{"formula": "rhombohedral ZrCdO3", "sg": "R-3", "xc": "PBEsol", "arithmetic mean of the Voigt and Reuss shear moduli [GPa]": 45.83, "VRH-averaged elastic modulus E [GPa]": 124.7, "elastic stiffness c11 [GPa]": 268.4, "elastic stiffness c12 [GPa]": 157.0, "elastic stiffness c13 [GPa]": 95.98}
{"formula": "hexagonal SnPd2Au", "sg": "P-6m2", "xc": "MACE-MPA-0 (machine-learned potential)", "arithmetic mean of the Voigt and Reuss shear moduli [GPa]": 16.44, "VRH-averaged elastic modulus E [GPa]": 46.26, "elastic stiffness c11 [GPa]": 83.02, "elastic stiffness c12 [GPa]": 74.48, "elastic stiffness c13 [GPa]": 104.9, "elastic stiffness c33 [GPa]": 179.1}
{"formula": "GaSb-I", "case": "+2.4% biaxial strain in the (001) plane", "xc": "PBEsol", "arithmetic mean of the Voigt and Reuss shear moduli [GPa]": 30.13, "VRH-averaged elastic modulus E [GPa]": 74.19, "strain energy [meV per atom]": 7.540, "average in-plane normal stress (+ tensile, − compressive) [GPa]": 1.829, "VRH Poisson's ratio": 0.231, "aggregate compressional wave velocity V_P [km/s]": 3.982, "experimental value": "unstrained GaSb (F-43m): shear modulus 34.2 GPa (isotropic average of measured elastic constants), Poisson's ratio 0.248 (isotropic average of measured elastic constants), longitudinal speed of sound 4.26 km/s (298 K); unstrained GaSb (zincblende, F-43m): Young's modulus 88 GPa (isotropic polycrystal average)"}
{"formula": "cubic CdO", "sg": "Fm-3m", "case": "at 8 GPa", "xc": "PET-OMAD-S (machine-learned potential)", "arithmetic mean of the Voigt and Reuss shear moduli [GPa]": 55.23, "VRH-averaged elastic modulus E [GPa]": 150.3, "elastic stiffness c11 [GPa]": 277.3, "elastic stiffness c12 [GPa]": 131.2, "elastic stiffness c44 [GPa]": 45.76, "VRH Poisson's ratio": 0.361}
{"formula": "wurtzite InN", "sg": "P63mc", "case": "+3% biaxial strain in the (0001) plane", "xc": "PBEsol", "arithmetic mean of the Voigt and Reuss shear moduli [GPa]": 53.79, "VRH-averaged elastic modulus E [GPa]": 139.3, "elastic stiffness c11 [GPa]": 193.2, "elastic stiffness c12 [GPa]": 81.17, "elastic stiffness c13 [GPa]": 75.34, "elastic stiffness c33 [GPa]": 170.7, "experimental value": "InN (P63mc): C11 225 GPa (film, grazing-incidence inelastic x-ray scattering), C13 108 GPa (film, grazing-incidence inelastic x-ray scattering), C33 265 GPa (film, grazing-incidence inelastic x-ray scattering); unstrained InN (wurtzite, P63mc): C12 104 GPa (300 K)"}
{"formula": "trigonal TiTa3C2", "sg": "P3m1", "xc": "PET-OMat-S (machine-learned potential)", "remark": "doubtful: the cell is unstable against strain in DFT", "arithmetic mean of the Voigt and Reuss shear moduli [GPa]": 98.64, "VRH-averaged elastic modulus E [GPa]": 255.5, "elastic stiffness c11 [GPa]": 401.9, "elastic stiffness c12 [GPa]": 107.3, "elastic stiffness c13 [GPa]": 109.6, "elastic stiffness c33 [GPa]": 412.0}
{"formula": "chalcopyrite AlGaN2", "xc": "PBEsol", "arithmetic mean of the Voigt and Reuss shear moduli [GPa]": 112.4, "VRH-averaged elastic modulus E [GPa]": 282.8, "elastic stiffness c11 [GPa]": 278.6, "elastic stiffness c12 [GPa]": 152.7, "elastic stiffness c13 [GPa]": 152.7}
{"formula": "cubic W3ZrN4", "sg": "Pm-3m", "xc": "PET-OMAD-S (machine-learned potential)", "arithmetic mean of the Voigt and Reuss shear moduli [GPa]": 114.6, "VRH-averaged elastic modulus E [GPa]": 311.7, "elastic stiffness c11 [GPa]": 648.6, "elastic stiffness c12 [GPa]": 234.4, "elastic stiffness c44 [GPa]": 75.36, "VRH Poisson's ratio": 0.360}
{"formula": "cubic GaB3P4", "sg": "P-43m", "xc": "PET-OMAD-S (machine-learned potential)", "arithmetic mean of the Voigt and Reuss shear moduli [GPa]": 95.30, "VRH-averaged elastic modulus E [GPa]": 231.7, "highest phonon frequency at q = 0 for the cell used in the calculation [cm^-1]": 700.6, "E_mix (ref. BP and GaP, both F-43m) [meV per atom]": 196.9, "VRH Poisson's ratio": 0.216, "theoretical Vickers hardness (H_v, empirical model) [GPa]": 14.39}
{"formula": "trigonal ZnHgTe2", "sg": "P3m1", "xc": "PBEsol", "arithmetic mean of the Voigt and Reuss shear moduli [GPa]": 17.20, "VRH-averaged elastic modulus E [GPa]": 45.72, "elastic stiffness c11 [GPa]": 66.67, "elastic stiffness c12 [GPa]": 34.66, "elastic stiffness c13 [GPa]": 28.37, "elastic stiffness c33 [GPa]": 85.78}
{"formula": "tetragonal Zn2STe", "sg": "P-4m2", "xc": "PBEsol", "arithmetic mean of the Voigt and Reuss shear moduli [GPa]": 27.74, "VRH-averaged elastic modulus E [GPa]": 72.50, "elastic stiffness c11 [GPa]": 109.1, "elastic stiffness c12 [GPa]": 29.53, "elastic stiffness c13 [GPa]": 50.20}
{"formula": "tetragonal NbHfCSi", "sg": "P4/mmm", "xc": "PET-OMat-S (machine-learned potential)", "arithmetic mean of the Voigt and Reuss shear moduli [GPa]": 78.04, "VRH-averaged elastic modulus E [GPa]": 201.2, "elastic stiffness c11 [GPa]": 247.4, "elastic stiffness c12 [GPa]": 150.2, "elastic stiffness c13 [GPa]": 62.37, "elastic stiffness c33 [GPa]": 392.4}
{"formula": "hexagonal-diamond Ge", "case": "at 1.5 GPa", "xc": "PBEsol", "arithmetic mean of the Voigt and Reuss shear moduli [GPa]": 47.64, "VRH-averaged elastic modulus E [GPa]": 117.6, "elastic stiffness c11 [GPa]": 142.8, "elastic stiffness c12 [GPa]": 43.51, "elastic stiffness c13 [GPa]": 30.89, "elastic stiffness c33 [GPa]": 166.4, "experimental value": "Ge (Fd-3m) at ambient pressure: Young's modulus 141 GPa (orientation average); Ge (diamond cubic, Fd-3m) at ambient pressure: shear modulus 52 GPa (300 K, square root of c44(c11-c12)/2 from single-crystal constants)"}
{"formula": "Al2Ir", "sg": "P4/mmm", "xc": "PET-OMAD-S (machine-learned potential)", "arithmetic mean of the Voigt and Reuss shear moduli [GPa]": 75.86, "VRH-averaged elastic modulus E [GPa]": 194.7, "highest phonon frequency at q = 0 for the cell used in the calculation [cm^-1]": 389.1, "VRH Poisson's ratio": 0.283, "aggregate compressional wave velocity V_P [km/s]": 5.571, "S-wave velocity of the polycrystalline material [km/s]": 3.064}
{"formula": "rock-salt LaAs", "sg": "Fm-3m", "xc": "r2SCAN", "arithmetic mean of the Voigt and Reuss shear moduli [GPa]": 43.86, "VRH-averaged elastic modulus E [GPa]": 108.8, "elastic stiffness c11 [GPa]": 158.3, "elastic stiffness c12 [GPa]": 25.61, "elastic stiffness c44 [GPa]": 33.05, "VRH Poisson's ratio": 0.240}
{"formula": "tetragonal B2NAs", "sg": "P-4m2", "case": "+1% biaxial strain in the (100) plane", "xc": "PBEsol", "arithmetic mean of the Voigt and Reuss shear moduli [GPa]": 167.7, "VRH-averaged elastic modulus E [GPa]": 390.0, "strain energy [meV per atom]": 2.922, "average in-plane normal stress (+ tensile, − compressive) [GPa]": 5.035, "VRH Poisson's ratio": 0.163, "aggregate compressional wave velocity V_P [km/s]": 9.344}
{"formula": "zinc-blende ZnO", "case": "at 6 GPa", "xc": "PBE", "arithmetic mean of the Voigt and Reuss shear moduli [GPa]": 35.63, "VRH-averaged elastic modulus E [GPa]": 99.29, "elastic stiffness c11 [GPa]": 177.0, "elastic stiffness c12 [GPa]": 144.2, "elastic stiffness c44 [GPa]": 59.54, "experimental value": "ZnO (P63mc) at ambient pressure: Young's modulus 123.5 GPa (ceramic, pore-free); ZnO (zincite, P63mc) at ambient pressure: shear modulus 44.2 GPa (polycrystal, 298 K, 99% dense, ultrasonic interferometry)"}
{"formula": "cubic NaGe3", "sg": "Pm-3m", "xc": "PET-OMAD-S (machine-learned potential)", "arithmetic mean of the Voigt and Reuss shear moduli [GPa]": 19.81, "VRH-averaged elastic modulus E [GPa]": 52.78, "elastic stiffness c11 [GPa]": 76.07, "elastic stiffness c12 [GPa]": 40.64, "elastic stiffness c44 [GPa]": 21.34, "VRH Poisson's ratio": 0.332}
{"formula": "cubic K4H3Cl", "sg": "Pm-3m", "xc": "PBEsol", "arithmetic mean of the Voigt and Reuss shear moduli [GPa]": 10.79, "VRH-averaged elastic modulus E [GPa]": 26.66, "highest phonon frequency at q = 0 for the cell used in the calculation [cm^-1]": 542.4, "E_mix (ref. KCl and KH, both Fm-3m) [meV per atom]": 32.08, "VRH Poisson's ratio": 0.236, "aggregate compressional wave velocity V_P [km/s]": 4.413}
{"formula": "ZnTe", "sg": "F-43m", "case": "+3% uniaxial strain along [111]", "xc": "PBEsol", "arithmetic mean of the Voigt and Reuss shear moduli [GPa]": 23.89, "VRH-averaged elastic modulus E [GPa]": 61.35, "strain energy [meV per atom]": 5.247, "VRH Poisson's ratio": 0.284, "aggregate compressional wave velocity V_P [km/s]": 3.747, "experimental value": "unstrained ZnTe (F-43m): shear modulus 23.4 GPa, Young's modulus 61.1 GPa, Poisson's ratio 0.3 (isotropic average of measured elastic constants), longitudinal speed of sound 3.8 km/s (298 K)"}
{"formula": "tetragonal LiBO2", "sg": "I-42d", "case": "+1.5% biaxial strain in the (001) plane", "xc": "PBEsol", "arithmetic mean of the Voigt and Reuss shear moduli [GPa]": 112.3, "VRH-averaged elastic modulus E [GPa]": 271.0, "elastic stiffness c11 [GPa]": 321.8, "elastic stiffness c12 [GPa]": 26.34, "elastic stiffness c13 [GPa]": 118.9}
{"formula": "rhombohedral InBNP", "sg": "R3m", "xc": "PBEsol", "arithmetic mean of the Voigt and Reuss shear moduli [GPa]": 75.95, "VRH-averaged elastic modulus E [GPa]": 192.0, "elastic stiffness c11 [GPa]": 247.9, "elastic stiffness c12 [GPa]": 68.87, "elastic stiffness c13 [GPa]": 63.92, "elastic stiffness c33 [GPa]": 343.4}
{"formula": "monoclinic Zn3CdS4", "sg": "Cm", "xc": "PBEsol", "arithmetic mean of the Voigt and Reuss shear moduli [GPa]": 28.00, "VRH-averaged elastic modulus E [GPa]": 74.42, "VRH Poisson's ratio": 0.329, "aggregate compressional wave velocity V_P [km/s]": 4.994, "S-wave velocity of the polycrystalline material [km/s]": 2.522}
{"formula": "trigonal PdCs2C2", "sg": "P-3m1", "xc": "PET-OMAD-S (machine-learned potential)", "arithmetic mean of the Voigt and Reuss shear moduli [GPa]": 11.58, "VRH-averaged elastic modulus E [GPa]": 31.00, "highest phonon frequency at q = 0 for the cell used in the calculation [cm^-1]": 1821, "VRH Poisson's ratio": 0.338}